[r²SCAN] Cu₂HgSiSe₂S₂ [Fmm2]: G = 27.0 GPa, elastic modulus = 71.9 GPa, Poisson's coefficient ν = 0.33, D_calc = 5.76 g cm⁻³, incompressibility K = 71.1 GPa, A^U = 0.88
[r²SCAN] Nb₃Se₄ [C2/m]: G = 56.0 GPa, elastic modulus = 139 GPa, Poisson's coefficient ν = 0.24, D_calc = 6.89 g cm⁻³, incompressibility K = 90.3 GPa, A^U = 0.26
[r2SCAN+U] TaNbVO₆ [P3̄1c]: G = 114 GPa, elastic modulus = 292 GPa, Poisson's coefficient ν = 0.28, D_calc = 6.95 g cm⁻³, incompressibility K = 220 GPa, A^U = 0.47
[r²SCAN] SrCu₂As₂ [P4/nmm]: G = 38.6 GPa, elastic modulus = 100 GPa, Poisson's coefficient ν = 0.30, D_calc = 6.51 g cm⁻³, incompressibility K = 82.6 GPa, A^U = 0.35
[r2SCAN+rVV10] CdBeTe₂ [I4̄2d]: G = 24.3 GPa, elastic modulus = 63.0 GPa, Poisson's coefficient ν = 0.29, D_calc = 5.63 g cm⁻³, incompressibility K = 50.7 GPa, A^U = 0.59
[r²SCAN] ScRh3C [Pm-3m]: G = 94.6 GPa, elastic modulus = 250 GPa, Poisson's coefficient ν = 0.32, D_calc = 9.01 g cm⁻³, incompressibility K = 232 GPa, A^U = 0.07
[r²SCAN] AgCrTaS₄ [Imma]: G = 24.6 GPa, elastic modulus = 67.1 GPa, Poisson's coefficient ν = 0.36, D_calc = 5.66 g cm⁻³, incompressibility K = 82.6 GPa, A^U = 0.59
[r²SCAN] NbFeAl₂ [P4/mmm]: G = 99.4 GPa, elastic modulus = 243 GPa, Poisson's coefficient ν = 0.22, D_calc = 5.91 g cm⁻³, incompressibility K = 147 GPa, A^U = 0.23
[r²SCAN] Er2Si2O7 [C2/m]: G = 67.4 GPa, elastic modulus = 177 GPa, Poisson's coefficient ν = 0.31, D_calc = 5.97 g cm⁻³, incompressibility K = 154 GPa, A^U = 1.3 [measured: Young's modulus 182 GPa (beta (type C), ceramic, 300 K, nanoindentation), density 5.81 g/cm³ (type C (monoclinic), powder, X-ray density)]
[r²SCAN] CoPt₃ [I4/mmm]: G = 92.8 GPa, elastic modulus = 247 GPa, Poisson's coefficient ν = 0.33, D_calc = 18.5 g cm⁻³, incompressibility K = 243 GPa, A^U = 0.43
[r²SCAN] Hf₆AgAs₂ [P6̄2m]: G = 66.9 GPa, elastic modulus = 173 GPa, Poisson's coefficient ν = 0.29, D_calc = 12.5 g cm⁻³, incompressibility K = 138 GPa, A^U = 0.51
[r²SCAN] Ni₃Pt₂Ga₂ [C2/m]: G = 55.8 GPa, elastic modulus = 153 GPa, Poisson's coefficient ν = 0.37, D_calc = 12.9 g cm⁻³, incompressibility K = 190 GPa, A^U = 1.1